First-principles data

## trigonal CoCu$_2$Ni$_4$Pt (P3m1), (1,1) superlattice
PET-OMat-S (machine-learned potential) results
atomic volume: 12 Å³ per atom

## trigonal GeSi$_6$Sn (P3m1), (3,3) superlattice
PET-MAD-S 1.6 (machine-learned potential) results
atomic volume: 22 Å³ per atom

## hexagonal MoS$_4$W (P$\bar{6}$m2)
LDA results
atomic volume: 17 Å³ per atom

## In2PAs (P-4m2)
GFN1-xTB (tight binding) results
atomic volume: 27 Å³ per atom

## CoNiSi4 (P4/mmm), 1 + 1 superlattice
LDA results
atomic volume: 12 Å³ per atom

## In2NAs (P-4m2)
GGA-PBEsol results
atomic volume: 21 Å³ per atom

## Ni7Sn2Si2 (P3m1), 2 + 2 superlattice
GGA-PBE results
atomic volume: 13 Å³ per atom

## orthorhombic Hf$_2$Li$_4$TaV (Pmm2), (2,2) superlattice
PET-OMAD-S (machine-learned potential) results
atomic volume: 18 Å³ per atom

## In2GaAlO6 (R3)
GGA-PBE results
atomic volume: 11 Å³ per atom

## tetragonal CoNiTa$_4$ (P4/mmm), (1,1) superlattice
GGA-PBEsol results
atomic volume: 17 Å³ per atom

## Pb4TeSSe2 (P21/m), 2 + 2 superlattice
GGA-PBEsol results
atomic volume: 29 Å³ per atom

## monoclinic Ag$_2$CuSn (Pm)
GGA-PBEsol results
atomic volume: 17 Å³ per atom

## trigonal Al$_2$AsP (P3m1), (4,4) superlattice
GGA-PBEsol results
atomic volume: 22 Å³ per atom

## trigonal LaLuO$_3$ (P3m1)
GGA-PBE results
atomic volume: 15 Å³ per atom

## fcc Pt
r²SCAN results
atomic volume: 15 Å³ per atom
measured: volume = 15.09 Å³/atom (diffraction)

## PdPtAu2 (P-6m2), 4 + 4 superlattice
GGA-PBEsol results
atomic volume: 16 Å³ per atom

## tetragonal FeMnNi$_2$ (I$\bar{4}$m2)
GGA-PBEsol results
remark: not the ground state
atomic volume: 10 Å³ per atom

## TaP2 (I4/mmm)
GGA-PBE results
atomic volume: 14 Å³ per atom

## ZnCdTe2 (P-4m2)
PET-OMat-S (machine-learned potential) results
atomic volume: 33 Å³ per atom

## orthorhombic HfN$_4$Zr$_3$ (Cmmm)
r²SCAN results
atomic volume: 12 Å³ per atom

## ordered In$_{0.5}$Ga$_{0.25}$Al$_{0.25}$Sb (P-4m2, No. 115)
PET-MAD-S 1.6 (machine-learned potential) results
atomic volume: 32 Å³ per atom

## SnGeTeSe (Cm), 4 + 4 superlattice
PET-MAD-S 1.6 (machine-learned potential) results
atomic volume: 28 Å³ per atom

## LaScTaNbO8 (P1), 2 + 2 superlattice
SevenNet-l3i5 (machine-learned potential) results
atomic volume: 13 Å³ per atom

## hexagonal Al$_5$W (P6$_3$22)
PET-MAD-S 1.6 (machine-learned potential) results
atomic volume: 15 Å³ per atom